First-principles data

Task: estimate the PBEsol ΔSCF on HSE06 geometries result for an added F atom (bonded to 1 In at 2.11 Å; 2.6 Å into the amorphous In3GaZn2O8 from the interface) at an O vacancy with added F (charge +1; 2.6 Å into the amorphous In3GaZn2O8 from the interface) in a stack of non-crystalline Al$_2$O$_3$ layer over a non-crystalline In$_3$GaZn$_2$O$_8$ underlayer (remark: atoms' shifts narrowly missed their lab check; one small model of the interface).
Answer: F 1s core-level binding energy referenced to the a-In$_3$GaZn$_2$O$_8$ VBM (calibrated against one experimental line) 684.14 eV

Task: estimate the r2SCAN meta-GGA result for C15 ScIr2 (Fd-3m) (remark: the lattice has imaginary phonons at 295 K in one or more functionals).
Answer: cell parameter a 7.359 Å
When ScIr2 (Fd-3m) is measured, a = 7.348 Å (diffraction).

Task: estimate the transition-state theory on rev-vdW-DF2//r²SCAN+rVV10 (no better than guessing on published processes) result for the initial uptake of bis(cyclopentadienyl)dihydridomolybdenum with no inhibitor on TiN(111) bearing a full monolayer of O on the next N sites, one third of them capped with H, vs. amorphous SiO$_2$ at 4.1 OH/nm² (precursor gas at 10 Pa) (remark: this method missed its lab check on sticking probabilities; first steps on ideal surfaces, not a film's selectivity; one patch of a glass that a learned potential made; the slab has a lower form; this approach missed its lab check on selectivity; uptake on SiO2 may be too high; uptake on oxidised TiN is rough).
Answer: log₁₀ of the uptake selectivity ratio, oxidized TiN over SiO$_2$, at 350 °C -1.9

Q: What does transition-state theory on r²SCAN+rVV10 give for the reaction RuO4 → RuO3* + O* at a full inhibitor layer of benzenethiol (bound by PhSH → C6H5S* + ½ H2; 2.8 per nm²), less one molecule per cell, on clean TiN(100) (in-plane cell area 1.78 nm², pressure of the gas 10 Pa) (remark: not checked against measurements; from a constrained structure, not a true saddle; the inhibitors move aside, over an unknown barrier; with estimated vibrations)?
A: The log10 of the fraction of impinging molecules that react at 250 °C is 0.0.

Task: estimate the optB88-vdW//rev-vdW-DF2 result for CHNH$_2$* dissociation into NH$_2$* and CH* on the Al/Ir-terminated IrAl(110) surface (remark: not checked against measurements).
Answer: reaction energy with each species adsorbed separately 0.28 eV

Task: estimate the r²SCAN+rVV10//rev-vdW-DF2 result for Hf(N(CH3)2)2(NH) adsorbed on Hf/N-terminated HfN(100) (remark: the same calculation in rev-vdW-DF2 missed its lab check; the program warned about an electronic state).
Answer: reaction energy to form it from solid hafnium and gaseous CH$_4$, NH$_3$ and H$_2$ -0.54 eV

Q: What does r2SCAN meta-GGA give for an O vacancy holding one H (charge -1; with two electrons trapped on metals) in amorphous oxide of In and Zn in the atomic ratio 1:1 (remark: not checked against measurements; a learned potential made the glass; without the cell's charged background, about 0.2 eV higher per unit of positive charge; with the core hole its sign may differ; most sites may ionize in a larger cell; some sites aren't minima in HSE06; most sites are probably less stable than at charge +1)?
A: The O 1s core-level shift ΔE$_B$ in the initial-state approximation, averaged over all O within 4 Å of the defect and referenced to those atoms without the defect (mean value for 5 sites) is -0.06 eV, the initial-state O 1s core-level shift (CLS) in binding energy, averaged over O within a 4 Å radius of the defect versus the same atoms in the pristine host, lowest among 5 defect sites is -0.17 eV and the maximum over 5 defect sites of the mean initial-state O 1s core-level binding-energy shift of O atoms within 4 Å of the defect, relative to the same atoms without the defect is 0.01 eV.

Q: What does r²SCAN ΔSCF on r²SCAN+rVV10 geometries give for an N atom (bonded to 2 C and Si; one of 2 alike) of intact adsorbed SiMe2(NMe2)2 on Ir(111), with a quarter layer of O in fcc hollows (2×2) (coverage 0.98 per nm²) (remark: its lab check passed, but had no case like this)?
A: The N 1s BE (vs. E$_F$, one-point calibration to experiment) is 398.22 eV.

Task: estimate the r2SCAN meta-GGA result for substitutional Ti (TiMo) in Mo (Im$\bar{3}$m).
Answer: ΔV$_{rel}$, 216-site supercell -0.3 Å³, shortest defect–Mo distance 2.74 Å and Bader charge on the Ti point-defect atom 1.21 e

Task: estimate the r2SCAN meta-GGA result for an In atom (bonded to 6 O at 2.10 to 2.35 Å) in amorphous In-Ga-Zn-O (In:Ga:Zn = 2:2:1) (pristine, quenched model 8) (remark: such values missed their lab check, which had only other elements; a learned potential made the glass).
Answer: ¹¹⁵In quadrupolar coupling constant C_Q -133 MHz and η$_Q$ 0.22

Q: What does DD-PBE0 give for an interstitial O2 molecule in amorphous In-Ga-Zn oxide (In:Ga:Zn = 4:1:1) (at a site beside a void where it rests at charge 0 as a triplet O2 molecule, with O bonded to In at 2.49 Å, and O bonded to no metal, Fermi level at the conduction band minimum, against O2 gas) (remark: a learned potential made the glass; not checked against measurements, and a related check on crystals missed; without dispersion; one site in one model)?
A: The energy of formation for charge state 0 is 1.49 eV and the energy of formation for charge state -2 is -0.42 eV.

Q: What does r²SCAN+rVV10 give for a full inhibitor layer of CF3C2H4SH (bound by CF3C2H4SH → C3H4SF3* + ½ H2) on bare Ru(0001) surface (1.57 nm² slab cell, inhibitor loading 5.7 molecules/nm²) (remark: this method missed its lab check on layers' densities and losses)?
A: The mean reaction energy, ΔE$_{rxn}$, per molecule is -2.35 eV and the adsorption reaction energy of the weakest-bound molecule in the layer (negative = exothermic) is -1.95 eV.